{"formula": "orthorhombic Li₂SiO₃", "sg": "Cmc2₁, no. 36", "xc": "DFT-PBEsol", "volume [Å³/atom]": 10.0, "lab value": "volume = 9.84 Å³/atom (diffraction)"}
{"formula": "hexagonal CuCo", "sg": "P6̄m2, no. 187", "case": "+1.6% axial strain in the [112̄0] direction", "xc": "DFT-PBEsol", "remark": "doubtful", "uniaxial stress, positive in tension [GPa]": 3.345}
{"formula": "tetragonal CdSrF₄", "sg": "P4/nmm, no. 129", "xc": "vdW-DF-cx", "theoretical smallest direct gap [eV]": 3.904}
{"formula": "trigonal Sn₄C₃Ge", "sg": "P3m1, no. 156", "case": "under 8 GPa pressure", "xc": "rev-vdW-DF2", "density of states within about 0.2 eV of the Fermi level [states/eV per atom]": 0.231}
{"formula": "orthorhombic Ga₃AsBi₂", "sg": "Imm2, no. 44", "xc": "LAK", "density of states within about 0.2 eV of the Fermi level [states/eV per atom]": 0.020}
{"formula": "orthorhombic V₄CN₃", "sg": "Cmmm, no. 65", "xc": "DFT (LDA)", "remark": "without LO-TO splitting", "top optical phonon [cm-1]": 737}
{"formula": "monoclinic Al₂In₂BAs₅", "sg": "Cm, no. 8", "case": "-2% (001) biaxial strain", "xc": "DFT-PBEsol", "longest distance from As to its first shell of neighbours [Å]": 2.623, "strain normal to the (001) plane [%]": 1.767}
{"formula": "Nb5MoC3N3", "sg": "P3m1", "xc": "SevenNet-l3i5 (machine-learned potential)", "elastic constant C44 [GPa]": 102.1, "Poisson's ratio (Hill average)": 0.329, "longitudinal speed of sound in a polycrystal [km/s]": 7.230, "transverse speed of sound in a polycrystal [km/s]": 3.649, "elastic Debye temperature [K]": 547.6}
{"formula": "Sr3MgNi4O8", "sg": "Pmmm", "xc": "PBE+U", "largest spin moment on one atom [μB]": 1.720}
{"formula": "hexagonal Pd₂ThH₂", "sg": "P6/mmm, no. 191", "case": "at the lattice parameters of ThNi₂H₂", "xc": "DFT (LDA)", "density of states within about 0.2 eV of the Fermi level [states/eV per atom]": 0.353}
{"formula": "monoclinic Zn₅AuAgMg₅", "sg": "Pm, no. 6", "case": "-1% (010) biaxial strain", "xc": "PET-MAD-S 1.6 (machine-learned potential)", "volume [Å³/atom]": 17.7}
{"formula": "GaAl5N6", "sg": "Pm", "xc": "DFT (r2SCAN)", "remark": "doubtful", "hole mass (harmonic mean over directions) [m_e]": 0.660}